Calculated properties

Ga2In2NSb3 [P3m1, No. 156] by PET-OMAD-S (machine-learned potential) => B0 54 GPa
ZnPbO2 [Pnma, No. 62], pressure: 8 GPa by B3LYP => calculated bandgap energy 3.08 eV
Li2RbCsBr3Cl [Amm2, No. 38] by PBEsol => average electron effective mass 0.38 m_0
L12 TaRh3 [Pm-3m] by optB88-vdW => minimum optical phonon frequency ω_min at the Γ point (imaginary modes negative) 120.1 cm⁻¹
BiNi6Sb [Cmmm, No. 65] by r2SCAN => volume per atom 13.1 Å³ per atom
Au5Pt [C2/m, No. 12] by PBEsol => density of electronic states g(E) within roughly 0.2 eV on either side of the Fermi level 0.358 states/eV per atom
Li3TeH [Pm-3m, No. 221] by r2SCAN => crystallographic density Dx 3.356 g/cm³, average nearest-neighbor distance 2.272 angstrom, unit-cell parameter a 4.197 angstrom, mean Li-site bond distance (CN = 2) 2.099 angstrom; vs observed: a = 4.222 Å (cubic antiperovskite, 300 K, powder XRD)
SnTiTe4 [I-4, No. 82] by HISS+SOC => calculated bandgap energy 0.72 eV
rock-salt CdO by rev-vdW-DF2 => density of electronic states g(E) within roughly 0.2 eV on either side of the Fermi level 0.247 states/eV per atom, average vF 2.238 10⁵ m/s
HfCa4Ba2O8 [I4/mmm, No. 139] by HLE17 (remark: doubtful) => harmonic average of the effective mass of holes over crystal directions 0.957 m_0
TlNaTe2 [P-6m2, No. 187] by SCAN+rVV10 => volume per atom 34.7 Å³ per atom
PdNiTi2 [P4mm, No. 99] by PBEsol => C13 133.4 GPa, C33 230.3 GPa, C44 81.09 GPa, Voigt-Reuss-Hill Poisson ratio ν_VRH 0.357
ordered Mg0.75Zn0.25O [C2/m, No. 12], +1.6% biaxial strain parallel to (010) by rigid-ion Morse (force field) => E(ε) − E(0) 5.060 meV per atom, mean in-plane stress σ∥ (positive = tensile) 5.286 GPa
CuPN2 [I-42d, No. 122], +1.5% uniaxial deformation along [110] by PBEsol => volume per atom 9.5 Å³ per atom
CuCdHgAs2O8 [P1] by r2SCAN (remark: doubtful) => harmonic average of the effective mass of holes over crystal directions 2.485 m_0
BiNa2KBr6 [R3, No. 146] by HISS => B0 15 GPa
FrTl2NbSeS3 [Cm] by PBEsol => formation energy from the elements -0.79 eV/atom
Al5GaP3As3 [Pmm2, No. 25] by SCAN0 => calculated Eg^dir 2.820 eV
LaInGe2 [P-3m1] by MACE-MPA-0 (machine-learned potential) => B0 58 GPa
ordered Cd0.125Zn0.875O [P3m1, No. 156] by PBEsol => formation energy from the elements -1.39 eV/atom
Sr3AsCl3 [Pm-3m, No. 221] by LDA => volume per atom 29.8 Å³ per atom
Pd2PtMg [P4/mmm, No. 123] by LDA => Debye temperature (elastic) 314.7 K
Pd3AgCa8 [P422, No. 89] by r2SCAN+D3(BJ)-ATM => volume per atom 27.9 Å³ per atom
Mg3NCl2I [Pm, No. 6] by MACE-MPA-0 (machine-learned potential) => formation energy from the elements -1.28 eV/atom
Zn3CdSe3Te [Cm, No. 8], -1.5% uniaxial deformation along [001] by PBEsol => minimum optical phonon frequency ω_min at the Γ point (imaginary modes negative) 29.05 cm⁻¹
MgY3N [Pm-3m] by LDA => minimum optical phonon frequency ω_min at the Γ point (imaginary modes negative) 118.0 cm⁻¹
BiCuLi2 [Cmcm, No. 63] by PET-MAD-S 1.6 (machine-learned potential) => minimum optical phonon frequency ω_min at the Γ point (imaginary modes negative) 50.62 cm⁻¹
RuMnHf2 [Fm-3m, No. 225] by PBEsol => net magnetic moment μ 0.10 μ_B/atom
PbGeSi6 [Cm, No. 8] by PBEsol (remark: without LO-TO splitting) => top zone-centre optical mode 467 cm⁻¹
MnTe [Cmc21, No. 36] by optB88-vdW+U+SOC => calculated bandgap energy 1.99 eV; vs observed: MnTe (NiAs type, P63/mmc): optical gap 1.3 eV (approximate value)
B4N2PAs [P3m1, No. 156], pressure: 6 GPa by r2SCAN => minimum optical phonon frequency ω_min at the Γ point (imaginary modes negative) 135.9 cm⁻¹
TiTaN2 [P321, No. 150] by PET-OMAD-S (machine-learned potential) => B0 269 GPa